{"compound": "monoclinic Ba2Er2O5", "space_group": "C2/m", "system": "+0.75% biaxial strain in the (010) plane", "method": "PET-OMat-S+D3(BJ) (machine-learned potential)", "atomic volume [Å³/atom]": 17.2}
{"compound": "cubic LuCu4In", "space_group": "F-43m", "system": "+3.6% biaxial strain in the (001) plane", "method": "WC", "atomic volume [Å³/atom]": 15.4}
{"compound": "tetragonal Li2HgI4", "space_group": "I-42m", "system": "at 0.5 GPa", "method": "PBEsol+D3(BJ)", "atomic volume [Å³/atom]": 31.5}
{"compound": "cooperite (PtS)", "system": "+2% uniaxial strain along [100]", "method": "PET-OMat-S (machine-learned potential)", "atomic volume [Å³/atom]": 19.2, "experimental value": "unstrained PtS (P42/mmc): volume = 18.36 Å³/atom (diffraction)"}
{"compound": "tetragonal Al4SnSb2Te", "space_group": "I-42m", "method": "hybrid DFT (HSE06)", "atomic volume [Å³/atom]": 29.8}
{"compound": "Zn2SnGePAs3", "space_group": "P1", "method": "PBEsol+D3(BJ)", "atomic volume [Å³/atom]": 22.3}
{"compound": "Ca2SnGeSe4", "space_group": "P2/m", "system": "-0.75% biaxial strain in the (001) plane", "method": "DFT-LDA", "atomic volume [Å³/atom]": 24.2}
{"compound": "tetragonal ordered In0.8Ga0.2Sb", "space_group": "I-4", "method": "r2SCAN0", "atomic volume [Å³/atom]": 33.1}
{"compound": "hexagonal BaNi3Ag2", "space_group": "P6/mmm", "method": "TM", "atomic volume [Å³/atom]": 17.4}
{"compound": "CrB-type HfAl", "method": "DFT (PBEsol)", "atomic volume [Å³/atom]": 18.5}
{"compound": "Pd5AgSe", "space_group": "P4/mmm", "method": "r2SCAN+rVV10", "atomic volume [Å³/atom]": 16.1}
{"compound": "Ba2CaScSb2", "space_group": "P-4m2", "method": "PET-MAD-S 1.6 (machine-learned potential)", "atomic volume [Å³/atom]": 34.8}
{"compound": "hexagonal MoAs", "space_group": "P-6m2", "method": "rSCAN", "atomic volume [Å³/atom]": 16.1}
{"compound": "tetragonal LuMgNO", "space_group": "P4/mmm", "system": "+2% biaxial strain in the (110) plane", "method": "DFT (r2SCAN)", "atomic volume [Å³/atom]": 12.2}
{"compound": "orthorhombic CdMnTe2", "space_group": "Pmm2", "method": "DFT (r2SCAN)", "remark": "not the ground state", "atomic volume [Å³/atom]": 33.7}
{"compound": "cubic KNa2Sb", "space_group": "Fm-3m", "system": "+0.8% biaxial strain in the (001) plane", "method": "DFT (PBEsol)", "atomic volume [Å³/atom]": 28.6}
{"compound": "tetragonal MgSc2CAs", "space_group": "P4/mmm", "method": "DFT (PBEsol)", "atomic volume [Å³/atom]": 16.5}
{"compound": "orthorhombic ordered Rb0.75K0.25I", "space_group": "Cmmm", "system": "-1% biaxial strain in the (001) plane", "method": "r2SCAN+D3(BJ)-ATM", "atomic volume [Å³/atom]": 47.4}
{"compound": "CdZn4Se4Te", "space_group": "R3m", "system": "at 0.5 GPa", "method": "DFT (PBEsol)", "atomic volume [Å³/atom]": 24.3}
{"compound": "PtPdSi4", "space_group": "P4/mmm", "system": "at 5 GPa", "method": "DFT (PBEsol)", "atomic volume [Å³/atom]": 15.4}
{"compound": "monoclinic ordered Zn0.75Hg0.25S0.75Se0.25", "space_group": "Pm", "method": "hybrid DFT (HSE06)", "atomic volume [Å³/atom]": 22.1}
{"compound": "orthorhombic MnS", "space_group": "Cmc21", "method": "r2SCANh", "atomic volume [Å³/atom]": 21.9, "experimental value": "MnS (F-43m): volume = 21.95 Å³/atom (diffraction)"}
{"compound": "monoclinic Sn3S5Se", "space_group": "Cm", "method": "HSE06+D3(BJ)", "atomic volume [Å³/atom]": 22.3}
{"compound": "AuPd2Al4", "space_group": "Cmmm", "method": "PET-OMat-S (machine-learned potential)", "atomic volume [Å³/atom]": 16.3}
{"compound": "tetragonal Mg2Si", "space_group": "P4/nmm", "method": "DFT (PBEsol)", "atomic volume [Å³/atom]": 19.7, "experimental value": "Mg2Si (Fm-3m): volume = 21.34 Å³/atom (diffraction)"}
{"compound": "Ta2NbV3Mn6", "space_group": "Cmmm", "system": "+2% biaxial strain in the (010) plane", "method": "PET-OMat-S (machine-learned potential)", "atomic volume [Å³/atom]": 13.5}
{"compound": "β-Ti3Au", "method": "MACE-MPA-0 (machine-learned potential)", "atomic volume [Å³/atom]": 16.5, "experimental value": "volume = 16.54 Å³/atom (diffraction)"}
{"compound": "orthorhombic Mo2SiP", "space_group": "Pmn21", "method": "r2SCAN+SOC", "atomic volume [Å³/atom]": 14.6}
{"compound": "cubic Cs2KYCl6", "space_group": "Fm-3m", "method": "DFT (r2SCAN)", "atomic volume [Å³/atom]": 35.0}
{"compound": "HfAl5", "space_group": "Cmmm", "method": "DFT (r2SCAN)", "atomic volume [Å³/atom]": 16.7}
{"compound": "LaZn3Si", "space_group": "P4mm", "method": "DFT (r2SCAN)", "atomic volume [Å³/atom]": 18.8}
{"compound": "monoclinic InGeS3", "space_group": "C2/m", "system": "-2% biaxial strain in the (001) plane", "method": "DFT-LDA", "atomic volume [Å³/atom]": 21.2}